When silicon carbide (space group No. 65) ((001) in-plane biaxial strain of -0.8%) is calculated with r2SCAN+D3(BJ) (remark: without LO-TO splitting), the highest-frequency Γ mode without LO–TO splitting is 1456 cm-1. Experiment gives unstrained SiC (3-layer polytype, F-43m) a highest zone-centre phonon of 795 cm⁻¹ (Raman).
When Ga2Sb (space group P63/mmc) is calculated with HSE06, the DOS near EF (about ±0.4 eV) is 0.310 states/eV per atom and the maximum zone-centre phonon frequency ω_max of the modelled cell is 128.6 cm-1.
We ran PET-OMAD-S (machine-learned potential) on YInGe2O7 (space group No. 5) and found that its V/N is 13 Å3/atom.
We ran PBEsol+DMFT on iron disilicide (space group No. 123) ((001) in-plane biaxial strain of -2.4%) and found that its long-time d-shell moment in the paramagnet (maximum over sites) is 0.130 Bohr magnetons, its largest instantaneous d-electron local moment is 1.546 Bohr magnetons and its quasiparticle mass enhancement 1/Z is 1.259.
We ran GFN1-xTB (tight binding) on SnSi3Ge4 (space group No. 160) and found that its V/N is 24 Å3/atom.
When Cd3HgTl4Cl4 (space group No. 121) ((001) in-plane biaxial strain of +2.4%, no out-of-plane cell relaxation) is calculated with r2SCAN+SOC (remark: doubtful), the DOS near EF (about ±0.4 eV) is 0.093 states/eV per atom.
When Ru3Zn (space group No. 187) is calculated with PBEsol, the lowest optical phonon frequency at Γ (imaginary shown as negative) is 98.97 cm-1.
When CdZn3O4 (space group No. 115) (+0.5% [001] uniaxial strain) is calculated with MACE-MPA-0 (machine-learned potential), the V/N is 13 Å3/atom.
We ran PET-OMat-S (machine-learned potential) on Ti3NbC2N2 (space group No. 25) and found that its lowest optical phonon frequency at Γ (imaginary shown as negative) is 34.79 cm-1.
We ran AFQMC on Sr2CdO3 (space group Immm) and found that its cohesion energy is 4.524 eV atom⁻¹.
When AlPt5P (space group No. 123) is calculated with HSEsol, the DOS near EF (about ±0.2 eV) is 0.096 states/eV per atom.
When TaPd (space group No. 123) is calculated with BEEF-vdW, the Debye temperature from elastic wave velocities is 291.8 K.
We ran PBEsol+D3(BJ) on InAl3Sb4 (space group No. 156) ((11-20) in-plane biaxial strain of +3%) and found that its calculated band gap is 0.2 eV.
When Ni6Ge2Si (space group P-62m) is calculated with PBEsol, the DOS near EF (about ±0.2 eV) is 0.320 states/eV per atom.
We ran HSE06 on Ba2AuAs (space group No. 166) and found that its E_f is -1.0 eV atom⁻¹.
We ran M08-SO on YCsO2 (space group No. 194) and found that its calculated Eg^dir is 5.141 eV.
We ran PBEsol on WTi4 (space group No. 12) and found that its E_f is 0.0 eV atom⁻¹.
When RbK2ScCl6 (space group No. 148) (+0.5% [11-20] uniaxial strain) is calculated with LDA, the calculated band gap is 4.0 eV.
We ran r²SCAN on Al2Sn2Se3S (space group No. 42) (-1.5% [010] uniaxial strain) and found that its DOS near EF (about ±0.2 eV) is 0.245 states/eV per atom, its energy difference ΔE with respect to the unstrained lattice is 0.508 meV/atom and its uniaxial tensile stress (negative in compression) is -0.451 GPa.
We ran PBEsol on chalcostibite CuSbS2 (space group Pnma) (-1.6% uniaxial strain along [010]) (remark: without LO-TO splitting) and found that its highest-frequency Γ mode without LO–TO splitting is 348 cm-1. Measurements on CuSbS2 (chalcostibite, Pnma) find a highest zone-centre phonon of 335 cm⁻¹ (film, Raman).
When Ti2Mo2C3 (space group No. 12) (fixed Ti2Cr2C3 cell) is calculated with PBEsol, the DOS near EF (about ±0.2 eV) is 0.363 states/eV per atom.
We ran r²SCAN on FeCoNiZnN (space group Pmmm) and found that its calculated band gap is 0.0 eV.
When Sc2InAlN4 (space group No. 65) ((100) in-plane biaxial strain of -2%) is calculated with r²SCAN, the energy difference ΔE with respect to the unstrained lattice is 14.15 meV/atom and the mean in-plane stress (negative in compression) is -10.27 GPa.
We ran RPA@PBEsol on VRuPtAu (space group No. 47) (remark: doubtful: it includes the strain energy of another functional's geometry) and found that its E_f is -0.1 eV atom⁻¹.
We ran BLYP on Sc2AlGaN4 (space group No. 12) ((001) in-plane biaxial strain of -1.2%) and found that its energy difference ΔE with respect to the unstrained lattice is 2.876 meV/atom and its mean in-plane stress (negative in compression) is -3.664 GPa.
We ran r²SCAN on NbW (space group No. 65) and found that its DOS near EF (about ±0.2 eV) is 0.668 states/eV per atom, its ⟨vF⟩ is 7.090 10⁵ m/s, its GH is 71.75 GPa, its VRH-averaged elastic modulus E is 196.1 GPa, its νH is 0.367 and its aggregate compressional wave velocity VP is 4.988 km/s.
When Mo2Ag2Cu (space group No. 107) (+2.4% [001] uniaxial strain) is calculated with PBEsol, the DOS near EF (about ±0.2 eV) is 0.696 states/eV per atom, the energy difference ΔE with respect to the unstrained lattice is 2.932 meV/atom and the uniaxial tensile stress (negative in compression) is 2.844 GPa.
When zinc cyanamide (space group No. 122) is calculated with revM11, the calculated band gap is 10.0 eV. As measured, ZnCN2 (I-42d) has a band gap of 4.32 eV (indirect gap).
When TiNbZr4Zn6 (space group No. 139) is calculated with r2SCAN+rVV10, the DOS near EF (about ±0.4 eV) is 0.585 states/eV per atom.
When KAg2SbCl6 (space group No. 148) is calculated with PET-MAD-S 1.6 (machine-learned potential), the V/N is 30 Å3/atom.
When MgBi2ZrO6 (space group No. 148) is calculated with PBEsol, the GH is 55.47 GPa, the VRH-averaged elastic modulus E is 139.2 GPa, the elastic constant C11 is 187.1 GPa, the elastic constant C12 is 82.70 GPa and the elastic constant C13 is 44.63 GPa.
We ran r²SCAN on SrAlInSnO6 (space group No. 146) and found that its E_f is -2.4 eV atom⁻¹.